- ordered Ge$_{0.5}$Si$_{0.5}$O$_2$ [C2]: GGA-PBE smallest first-neighbour distance of oxygen 1.615 Å, longest O bond length in the first coordination shell 1.749 Å
- Cd$_3$SSe$_2$ [P$\bar{3}$m1]: MS2 (remark: doubtful) N(E) within ~0.2 eV of E$_F$ 0.054 states/eV per atom
- TiNbGeSi$_3$ [C2], ε_[100] = +1%, uniaxial: r2SCAN meta-GGA (remark: doubtful: it includes the strain energy of another functional's geometry) elastic strain energy -0.342 meV/atom
- ordered Hf$_{0.25}$Zr$_{0.75}$O$_2$ [P$\bar{4}$m2], biaxial ε$_∥$ = +1.5%, (001) plane: GGA-PBE (remark: doubtful) direction-averaged hole mass m$_h$ (harmonic mean) 1.440 m0
- SeS$_2$ [C2], P1 ordered phase, 67% dissimilar pairs: PBE+D3(BJ) V/N 23.7 A^3/atom
- Nb$_4$Ni$_3$P$_8$ [P$\bar{4}$m2]: GGA-PBEsol (remark: doubtful: it includes the strain energy of another functional's geometry) formation energy from the elements -0.71 eV atom⁻¹
- ordered Ge$_{0.375}$Si$_{0.625}$ [Pmm2], biaxial ε$_∥$ = +3%, (001) plane: GFN1-xTB (tight binding) elastic strain energy 14.22 meV/atom, half-trace of the in-plane stress tensor (compression negative) 3.202 GPa
- LaIr3Si2 [P6/mmm]: PET-MAD-S 1.6 (machine-learned potential) (remark: without LO-TO splitting) maximum zone-center phonon frequency (no LO-TO splitting) 388 cm-1
- FeCoPt [P3m1]: EAM (force field) lowest ω$_{opt}$(Γ) (< 0 if imaginary) 75.55 cm-1
- Ge$_5$SnSiC$_5$ [Pm], ε_[010] = +0.5%, uniaxial: GGA-PBEsol V/N 13.9 A^3/atom
- HfTi2Ni2Si3 [Pm]: PET-OMat-S (machine-learned potential) formation energy from the elements -0.48 eV atom⁻¹
- Mg$_5$Zn$_2$O$_7$ [C2/m], ε_[010] = +1.5%, uniaxial: r2SCAN meta-GGA V/N 9.5 A^3/atom
- KBiHf$_2$O$_6$ [Fm$\bar{3}$m]: HSE06@PBE calculated bandgap 2.42 eV
- TlSbO$_2$ [P4mm], biaxial ε$_∥$ = -1.5%, (001) plane: PBE+D3(BJ) a 3.744 Å, lattice parameter c 5.256 Å, density ρ 8.074 g/cm3, ⟨d$_{NN}$⟩ 2.200 Å, smallest first-neighbour distance of thallium 2.526 Å, longest Tl bond length in the first coordination shell 2.526 Å
- TaW$_2$Mo [P2/m], ε_[010] = -2%, uniaxial: GGA-PBEsol V/N 15.9 A^3/atom
- ZnCdGeSiO$_6$ [R3]: HSE06@PBE calculated minimum direct energy gap 4.425 eV
- TiTaCN [P3m1]: PET-OMat-S (machine-learned potential) single-crystal elastic constant C44 65.17 GPa, Poisson's ratio (Voigt–Reuss–Hill average) 0.295, longitudinal sound velocity v$_l$ (polycrystalline) 6.546 km s⁻¹, polycrystalline transverse sound velocity 3.530 km s⁻¹, Debye characteristic temperature from elastic data 530.9 K
- PbHg$_2$Zn$_2$S$_5$ [Imm2]: MACE-MPA-0 (machine-learned potential) formation energy from the elements -0.42 eV atom⁻¹
- H$_2$CdO$_2$ [P$\bar{3}$m1], biaxial ε$_∥$ = -0.8%, (0001) plane: PBE+D3(BJ) strain along the (0001) plane normal 0.672 %
- BC2N [Pmm2], +1.5% uniaxial strain along [010]: r2SCAN meta-GGA calculated minimum direct energy gap 1.897 eV
- WMoS$_2$Se$_2$ [P$\bar{6}$m2]: PET-OMat-S+D3(BJ) (machine-learned potential) G$_{Hill}$ 38.58 GPa, Hill-averaged Young's modulus 95.11 GPa, single-crystal elastic constant C11 202.9 GPa, single-crystal elastic constant C12 49.35 GPa, single-crystal elastic constant C13 15.86 GPa, single-crystal elastic constant C33 62.36 GPa
- CSiO$_4$ [F$\bar{4}$3m]: GGA-PBE V/N 13.6 A^3/atom
- rocksalt ZrN: PET-MAD-S 1.6 (machine-learned potential) G$_{Hill}$ 132.2 GPa, Hill-averaged Young's modulus 327.6 GPa, single-crystal elastic constant C11 477.9 GPa, single-crystal elastic constant C12 75.14 GPa, single-crystal elastic constant C44 99.06 GPa, Poisson's ratio (Voigt–Reuss–Hill average) 0.239; vs experiment: shear modulus = 157 GPa (cubic rocksalt), Young's modulus = 510 GPa (fcc), C11 = 471 GPa (295 K, neutron scattering), C12 = 88 GPa (rock salt), C44 = 138 GPa (rock salt), Poisson's ratio = 0.22 (sound velocity)
- Ni$_2$ZnSi [Fm$\bar{3}$m], constrained to the Ni$_2$ZnGe lattice: r2SCAN meta-GGA compression modulus 149 GPa